Simulation summary

Within PBEsol, a (110) slab of Mn$_{2}$CdSi (space group P4/mmm, tetragonal) (d$_{slab}$ = 3.9 Å) is found to have a work function of 4.36 eV.

Within LDA, a 2D sheet of 3R-MoSSe (space group R3m, rhombohedral) (layer number N = 1) is found to have a calculated smallest direct gap of 1.677 eV.

A (110) slab of zinc-blende SiC (H-capped slab of thickness 15.4 Å) was studied in rSCAN (remark: doubtful: it includes the strain energy of another functional's geometry), where its surface energy relative to the bulk and H2 molecules equals -0.087 J/m².

$\mathrm{v_{Mo}}^{×}$ (next to 3 S and 3 Te) in a sheet of Mo$_{3}$S$_{4}$Te$_{2}$ (pure-element reservoirs, 27-atom supercell) was studied in SevenNet-l3i5 (machine-learned potential), where its defect formation energy equals 2.90 eV.

Within PBE, the (001) surface of AlTaO4 (space group C2/m) (18.6 Å film) is found to have an electron affinity of 3.08 eV.

Within PBE, $\mathrm{v_{W}}^{×}$ in TaWS$_{4}$ (space group P$\bar{6}$m2, hexagonal) (pure-element reservoirs, 24-atom supercell) (remark: doubtful: it includes the strain energy of another functional's geometry) is found to have a defect formation energy of 6.07 eV.

Within MACE-MPA-0 (machine-learned potential), Ag$_{2}$Al$_{2}$Se$_{3}$S (space group C2, monoclinic) is found to have an energy of formation of -0.66 eV/atom.

ordered AlSb$_{0.75}$P$_{0.25}$ (space group P$\bar{4}$3m, cubic) was studied in PBEsol, where its hole mass (harmonic mean over directions) equals 0.200 m_e, its highest zone-centre vibration of the computed cell equals 364.1 cm⁻¹ and its energy of mixing from AlSb and AlP in the F-43m structure equals 45.20 meV/atom.

I substituting for Se in In2SeS (space group P-6m2) (1 in 8) was studied in PBE+D3(BJ) (remark: doubtful: the moment doesn't fit the electron count, so bands are partly filled on this k-mesh), where its calculated widest gap near the Fermi level equals 0.457 eV and its calculated gap between filled and empty levels equals 0.000 eV.

A (11$\bar{2}$0) slab of ordered Ga$_{0.5}$Al$_{0.5}$P (space group P3m1, trigonal) (d$_{slab}$ = 7.8 Å) was studied in HSE06@PBE, where its ionization energy equals 6.15 eV.

A (100) slab of In$_{4}$GaPAs$_{4}$ (space group I$\bar{4}$m2, tetragonal) (d$_{slab}$ = 8.4 Å) was studied in AM05, where its ionization energy equals 4.80 eV.

Within MACE-MPA-0 (machine-learned potential), Si$_{8}$GeC$_{5}$Sn$_{2}$ (space group P3m1, trigonal) is found to have an energy of formation of 0.55 eV/atom.

ordered Sb$_{2}$Se$_{0.5}$Te$_{2.5}$ (space group P$\bar{1}$, triclinic) was studied in PBE+D3(BJ), where its lattice constant a equals 4.229 Å, its lattice constant b equals 7.317 Å and its lattice constant c equals 10.19 Å.

Mg$_{2}$SiGeO$_{6}$ (space group R3, rhombohedral) was studied in PBE+D3 (remark: doubtful: it includes the strain energy of another functional's geometry), where its energy of formation equals -2.49 eV/atom.

A (100) slab of rutile TiO$_{2}$ (space group P4$_{2}$/mnm, tetragonal) (d$_{slab}$ = 6.9 Å) was studied in PBEsol, where its electron affinity equals 5.69 eV. In the lab, TiO2 (rutile, P42/mnm) shows an electron affinity of 3.9 eV (approximate).

La$_{2}$CuSi (space group P4/mmm, tetragonal) was studied in MACE-MPA-0 (machine-learned potential), where its volume equals 24.9 Å³/atom.

Within PW91, Ba$_{2}$ZrTiO$_{6}$ (space group Fm$\bar{3}$m, cubic) is found to have a highest zone-centre vibration of the computed cell of 755.1 cm⁻¹.

Within PET-OMat-S (machine-learned potential), Mo$_{2}$Co$_{2}$NiSi$_{4}$ (space group P3m1, trigonal) is found to have a shear modulus (Hill average) of 41.97 GPa, a Young's modulus (Hill average) of 116.7 GPa, an elastic constant C11 of 230.6 GPa, an elastic constant C12 of 148.9 GPa, an elastic constant C13 of 136.7 GPa and an elastic constant C33 of 285.1 GPa.

A (110) slab of stishovite (SiO$_{2}$) (space group P4$_{2}$/mnm, tetragonal) (d$_{slab}$ = 5.9 Å) was studied in LDA, where its calculated smallest direct gap equals 4.226 eV. Experiment gives bulk SiO2 (P42/mnm) an optical gap of 8.75 eV (single crystal, 290 K, optical absorption threshold).

A (11$\bar{2}$0) slab of Al$_{4}$P$_{2}$AsSb (space group R3m, rhombohedral) (d$_{slab}$ = 4.1 Å) was studied in revTPSS, where its electron affinity equals 3.65 eV.

The (11-20) surface of BiSb (space group R3m) (6.7 Å film) was studied in PBEsol, where its surface energy equals 0.51 J/m2.

A (001) slab of NiIrGe (space group P4/nmm, tetragonal) (d$_{slab}$ = 6.1 Å) was studied in PBEsol, where its mean distance to the nearest neighbour equals 2.535 Å, its distance between the film's outermost nuclei equals 3.733 Å and its shortest distance between two atoms equals 2.535 Å.

BaCoO$_{2}$ (space group P3$_{1}$21, trigonal) was studied in r2SCAN, where its density of states within about 0.4 eV of the Fermi level equals 0.326 states/eV per atom, its spin polarisation near the Fermi level equals -99.54 % and its largest spin moment on one atom equals 2.282 μB.

Within PBEsol, $\mathrm{v_{Zn}}^{×}$ (next to 3 S and 1 Se) in Cd$_{2}$Zn$_{2}$Se$_{2}$TeS (space group P3m1, trigonal) (32 atoms per supercell) is found to have a mean outward shift of the defect site's first shell of neighbours of 0.008 Å and a largest shift of a host atom of 0.356 Å.